PW91 gives a 2D sheet of WSeTe (+2% uniaxial strain in its plane, at right angles to a shortest lattice vector) a calculated smallest direct gap of 1.353 eV. PBEsol predicts that Al₃PAs₂ (#44) (on the lattice of Ga3PAs2) has a calculated smallest direct gap of 1.432 eV. PBE0@PBE predicts that LiHgPO₄ (#62) has a calculated smallest direct gap of 4.077 eV. GLLB-SC predicts that ordered Hg₀.₂₅Cd₀.₇₅S (#156) (on the lattice of HgZn3S4) has a calculated smallest direct gap of 1.859 eV. HSE06@PBE gives CaPbF4 (R-3m) (-1% biaxial strain in the (0001) plane) a calculated smallest direct gap of 6.184 eV. HSE06@PBE predicts that CsCl-type RbI (on the lattice of KI) has a calculated smallest direct gap of 4.819 eV. Experimentally, unstrained RbI (rocksalt, Fm-3m) has a band gap of 6.1 eV. HSE06@PBE predicts that InGaN2 (P3m1) (+0.5% uniaxial strain along [0001]) has a calculated smallest direct gap of 1.240 eV. Experiment gives In0.5Ga0.5N (alloy, wurtzite, P63mc) a band gap of 1.75 eV (film, 295 K, optical absorption). HSE06@PBE predicts that LaAlTa₂S₈ (#8) (-2% biaxial strain in the (001) plane) has a calculated smallest direct gap of 1.956 eV. HSE06 predicts that ScGa₂AlO₆ (#8) (at 2.5 GPa) has a calculated smallest direct gap of 4.650 eV. WC predicts that ordered Ge₀.₅Si₀.₅O₂ (#82) (-3% biaxial strain in the (001) plane) has a calculated smallest direct gap of 4.773 eV. r2SCAN gives YAl₃In₂N₆ (#156) a calculated smallest direct gap of 2.060 eV. HSE06@PBE predicts that pyrite-type GeO₂ has a calculated smallest direct gap of 2.142 eV. Experimentally, GeO2 (rutile, P42/mnm) has a band gap of 4.6 eV.